First-principles data

[DD-RSH-CAM] rhombohedral perovskite NbKO3, nickel substitutional on niobium (Ni_{Nb}), doped with 25% nickel (remark: doubtful): theoretical widest gap near the Fermi level = 1.874 eV, theoretical gap between filled and empty levels = 1.184 eV, net spin moment of the cell = 1 μB, largest spin moment on one atom = 1.720 μB
[DFT (PBEsol)] M-type TaYO4, barium substitutional on tantalum (Ba_{Ta}), 1 out of 4: theoretical widest gap near the Fermi level = 2.990 eV, theoretical gap between filled and empty levels = 0.000 eV [experiment: undoped TaYO4 (C2/c): optical gap = 5.0 eV (single crystal, absorption edge from Tauc plots of polarized transmittance)]
[LAK] LiNbO3-type SnZnO3 (R3c): theoretical band gap = 2.41 eV [experiment: band gap = 3.4 eV]
[r2SCAN meta-GGA] orthorhombic MgAs2 (Cmce): density = 4.458 g/cm³, mean distance to the nearest neighbour = 2.535 Å, lattice constant a = 7.905 Å, lattice constant b = 8.605 Å, lattice constant c = 11.44 Å, mean distance from As to its 7 nearest neighbours = 2.902 Å
[r2SCAN+D3(BJ)-ATM] tetragonal Ga4V2Zr(101) surface (I4/mmm), d_slab = 4.0 Å: density of states within about 0.2 eV of the Fermi level = 0.935 states/eV per atom
[r2SCAN meta-GGA] Si4AsN3O2 (P1): onset of strong absorption (10 per μm) = 4.549 eV, reflectance at 589 nm = 13.30 %, refractive index at 589 nm = 2.148, extinction coefficient at 589 nm = 0.000, refractive index at 193 nm = 2.475, extinction coefficient at 193 nm = 1.211
[HSE06 hybrid DFT] ordered Ta2Ge0.5Si0.5, thin (101)-oriented layer, t ≈ 8 Å, outermost Ge atoms replaced with Pd: work function = 4.33 eV
[r2SCAN meta-GGA] In3NAsSb (Cm), (010) surface, 8.2 Å film: electron affinity = 4.18 eV
[HSE06 hybrid DFT] rhombohedral HgBeS2(11-20) surface (R3m), d_slab = 3.7 Å: theoretical band gap = 3.44 eV
[r2SCAN meta-GGA] tetragonal Ni4YP2(001) surface (P4_2/mnm), d_slab = 7.1 Å: mean distance to the nearest neighbour = 2.300 Å, distance between the film's outermost nuclei = 5.580 Å, shortest distance between two atoms = 2.182 Å
[r2SCAN meta-GGA] orthorhombic BaAsF (Cmcm) (remark: doubtful): density of states within about 0.2 eV of the Fermi level = 0.161 states/eV per atom
[DFT (PBEsol)] monoclinic Co2Sb2TeS (P2_1): theoretical band gap = 0.00 eV
[r2SCAN+rVV10] orthorhombic ordered Cs0.75K0.25Cl (Cmmm), neutral missing cesium atom (v_{Cs}) (site 1 of 2), cell size N_atoms = 32: net spin moment of the cell = 1 μB, largest spin moment on one atom = 0.102 μB
[r2SCAN meta-GGA] Ca2Pt3ZnSi4 (P-4m2), neutral Si vacancy (site 3 of 3), 40-atom cell: mean outward shift of the defect site's first shell of neighbours = -0.084 Å, largest shift of a host atom = 0.576 Å
[SOGGA11] tetragonal InNi5V (P4/mmm), neutral indium antisite on the vanadium site (In_{V}), 28-atom supercell, referenced to the pure elements (remark: doubtful: it includes the strain energy of another functional's geometry): formation energy = 1.57 eV
[r2SCAN+rVV10] rhombohedral Ti2PSe2 (R-3m), freestanding sheet, layer count 1 (remark: doubtful: it includes the strain energy of another functional's geometry): formation energy = -1.25 eV per atom